Simulation summary

[DFT-r2SCAN] Sc₄Au₅Zn [P4/mmm]: spectral width of the hyperbolic regime = 0.00 eV, avg. Im ε_inter for λ from 800 to 2500 nm = 30
[DFT-r2SCAN] YRuAl₃ [Pm-3m]: R(450 nm) = 47 %, R(550 nm) = 48 %, R(633 nm) = 49 %, R(650 nm) = 51 %
[r²SCAN+rVV10] C₂₀H₁₂CuN₂O₄ [P2₁/c]: magnitude of e²qQ/h at the Cu site = 28.1 MHz, frequency of the uppermost Cu NQR line = 14.2 MHz
[DFT-r2SCAN] Cu2MgSe2 [P21]: energy separation between the two highest valence bands = 0.73 eV
[r²SCAN+rVV10] GdYPI₂ [P3m1]: formation energy = -1.75 eV atom⁻¹
[DFT-r2SCAN] Y₂FeSn₄ [Amm2] (remark: metallic, and in good metals electrons carry most of the heat): ratio of bulk to shear moduli (K/G) = 2.36, longitudinal wave speed c_L = 3.90 km/s, v_t = 2.03 km/s, average elastic wave velocity v_m = 2.27 km/s, Debye temperature θ_D = 233 K, κ_ph,min = 0.53 W/(m·K)
[DFT-r2SCAN] TiMnAl [Amm2]: nearest-neighbour Mn–Mn distance = 2.38 Å, nearest-neighbour Al–Al distance = 2.46 Å, Mn–Al nearest-neighbor distance = 2.47 Å, Ti–Mn nearest-neighbor distance = 2.90 Å, Ti–Al nearest-neighbor distance = 2.91 Å
[r²SCAN+rVV10] CsPbVS₄ [P2₁/m]: V–S nearest-neighbor distance = 2.14 Å, Pb–S nearest-neighbor distance = 2.89 Å, Cs–S nearest-neighbor distance = 3.48 Å
[DFT-r2SCAN] RhPt₂Au [P4/mmm]: CIELAB lightness L* = 87, CIELAB a* (+ red, − green) = 1, colour coordinate b* = 3, colour coordinate C* (CIELAB) = 3
[r²SCAN+rVV10] NaAgHfCl₆ [P-31c]: energy separation between the two highest valence bands = 0.00 eV
[DFT-r2SCAN] tetragonal Rb₂KInF₆: electron mass m* in the basal (ab) plane = 0.58 mₑ, electron effective mass along the c axis = 0.59 mₑ
[DFT-r2SCAN] MgTiPtZn [F-43m]: total DOS at the Fermi energy calculated with SOC = 0.44 per eV per atom, atomisation energy per atom including spin-orbit effects = 3.87 eV atom⁻¹
[DFT-r2SCAN] Zr₆MoSb₂ [P-62m]: formation energy = -0.50 eV atom⁻¹
[r²SCAN+rVV10] RbAgGa₂Cl₈ [P-3]: hole eff. mass (ab plane) = 7.4 mₑ, hole effective mass along the c axis = 8.5 mₑ
[DFT-r2SCAN] RaSr3F8 [Pm-3m]: atomic volume = 17.5 Å3/atom
[r²SCAN+U] ilmenite-type MnSnO₃: CBM effective mass = 0.30 mₑ
[DFT-r2SCAN] Pd₃Pt₂Au₄ [C2/m]: atomic volume = 16.1 Å3/atom
[DFT-HSE06] beta-V₂O₅: calculated smallest valence-to-conduction band separation at the same k-point = 3.21 eV, calculated band gap with SOC = 2.89 eV; vs experiment: V2O5 (Pmmn): smallest direct gap = 2.3 eV (powder, diffuse reflectance); V2O5 (orthorhombic layered (Pmmn)): optical gap = 2.3 eV (single crystal, 300 K, transmission EELS)
[r²SCAN+rVV10] HgGe₂S₂ [R-3m]: CBM effective mass = 0.30 mₑ
[DFT-r2SCAN] ScNi₂Si₃ [I4/mmm]: average net Bader charge per Sc atom = 1.63 e, average net Bader charge per Ni atom = -0.93 e, average net Bader charge per Si atom = 0.08 e
[r²SCAN+rVV10] GdOBr [P4/nmm]: T_MFA = 11 K, Weiss temperature θ_W = -25 K, spin-wave bandwidth = 0.80 meV, spin-wave velocity along the fastest direction = 0.16 km/s
[DFT-r2SCAN] CrCoSi [Pnma]: magnitude of e²qQ/h at the Co site = 17.8 MHz, frequency of the uppermost Co NQR line = 3.78 MHz, electric field gradient (EFG) V_zz at silicon nuclei = 2.18 ×10²¹ V/m², EFG asymmetry (Si) = 0.13
[DFT-r2SCAN] Mn₄Co₈GeSi₃ [R-3m]: electric field gradient (EFG) V_zz at germanium nuclei = 0.98 ×10²¹ V/m², EFG asymmetry (Ge) = 0.00, magnitude of e²qQ/h at the Ge site = 4.67 MHz, frequency of the uppermost Ge NQR line = 0.778 MHz
[DFT-r2SCAN] Pt3In8Ga [Pm-3m]: average net Bader charge per Pt atom = -1.33 e, average net Bader charge per In atom = 0.57 e, average net Bader charge per Ga atom = -0.54 e